Calculated properties

Compound & Space group & Case & measured & Method & Remark & V/N [Å³/atom] \\
\hline
C & Fd-3m & - & volume 5.67 Å³/atom (diffraction) & PBE+D3 & - & 5.7 \\
trigonal MgZn$_{5}$STe$_{5}$ & P3m1 & - & - & PBEsol & - & 27.2 \\
rhombohedral Mg$_{3}$Zn$_{2}$O$_{5}$ & R-3m & at 2 GPa & - & LDA & - & 9.2 \\
rock-salt NbC & Fm-3m & - & volume 11.16 Å³/atom (diffraction) & PBEsol & - & 11.0 \\
tetragonal KLiTe & P4/nmm & - & volume 30.12 Å³/atom (diffraction) & PBEsol & - & 29.1 \\
L12 PtPd$_{3}$ & - & - & - & r2SCAN & - & 15.0 \\
monoclinic Ti$_{2}$ZrMoGe$_{4}$ & C2/m & - & - & PBE & - & 18.0 \\
rhombohedral MnO & R-3m & -2% uniaxial strain along [11-20] & unstrained MnO (Fm-3m): volume 10.97 Å³/atom (diffraction) & PBEsol & - & 10.4 \\
tetragonal Ga$_{4}$AlP$_{2}$As$_{3}$ & I-4m2 & - & - & PBEsol & - & 21.6 \\
trigonal BaMg$_{2}$P$_{2}$ & P-3m1 & - & - & AM05 & - & 25.0 \\
tetragonal W$_{2}$CuNiAl$_{8}$ & P4/mmm & - & - & PBEsol & - & 17.3 \\
tetragonal Ga$_{3}$Al$_{2}$N$_{5}$ & I-4m2 & - & - & PET-OMAD-S (machine-learned potential) & - & 11.0 \\
B2 MgAg & Pm-3m & - & volume 18.16 Å³/atom (diffraction) & PBEsol & - & 17.7 \\
rhombohedral Zr$_{2}$Nb$_{2}$MoC$_{5}$ & R-3m & +1.5% biaxial strain in the (11-20) plane & - & PBE & - & 12.0 \\
monoclinic AlScO$_{3}$ & C2/m & - & AlScO3 (Pnma): volume 9.30 Å³/atom (diffraction) & PBEsol & - & 11.2 \\
tetragonal Ba$_{2}$ZrTiO$_{6}$ & P4/mmm & +3% uniaxial strain along [110] & - & PET-MAD-S 1.6 (machine-learned potential) & - & 14.0 \\
Mo4Mn2InO17 & P-3m1 & - & - & PBE+U & - & 15.8 \\
alpha-Ti & P63/mmc & - & volume 17.66 Å³/atom (diffraction) & EAM (force field) & - & 17.9 \\
DyPtBi & F-43m & -1.5% biaxial strain in the (001) plane & - & PBE & - & 25.6 \\
trigonal PbHgSeTe & P3m1 & - & - & PBEsol & - & 35.8 \\
monoclinic GaSc$_{2}$BN$_{4}$ & Pm & - & - & PBEsol & - & 10.3 \\
MgCu2SnTe4 & I-4 & -1.5% uniaxial strain along [001] & - & SCAN & - & 29.4 \\
trigonal MnCoTe$_{2}$ & P-3m1 & - & - & PBE & doubtful & 20.1 \\
CoNi2Al3 & P4/mmm & - & - & CHGNet 0.3.0 (machine-learned potential) & - & 11.9 \\
orthorhombic WMoSe$_{4}$ & Pmmn & - & - & PBE+D3(BJ) & - & 19.8 \\
rhombohedral Li$_{2}$TaOsSe$_{6}$ & R3 & - & - & MACE-MPA-0 (machine-learned potential) & - & 20.6 \\
trigonal WMoS$_{2}$Te$_{2}$ & P3m1 & - & - & r²SCAN+rVV10 & - & 21.4 \\
monoclinic CuLi$_{3}$B$_{4}$C$_{4}$ & P2/m & - & - & PBE & - & 8.1 \\
trigonal Sc$_{2}$Al$_{3}$BN$_{6}$ & P3m1 & - & - & MACE-MPA-0 (machine-learned potential) & - & 11.2 \\
monoclinic SnSi$_{3}$C$_{2}$Ge$_{2}$ & Cm & -1% biaxial strain in the (010) plane & - & PBE & - & 16.1 \\
zinc-blende BP & F-43m & +2.4% biaxial strain in the (001) plane & unstrained BP (F-43m): volume 11.68 Å³/atom (diffraction) & PW91 & - & 12.2 \\
tetragonal SrTi$_{3}$O$_{6}$ & P4/mmm & - & - & MACE-MPA-0 (machine-learned potential) & - & 11.9 \\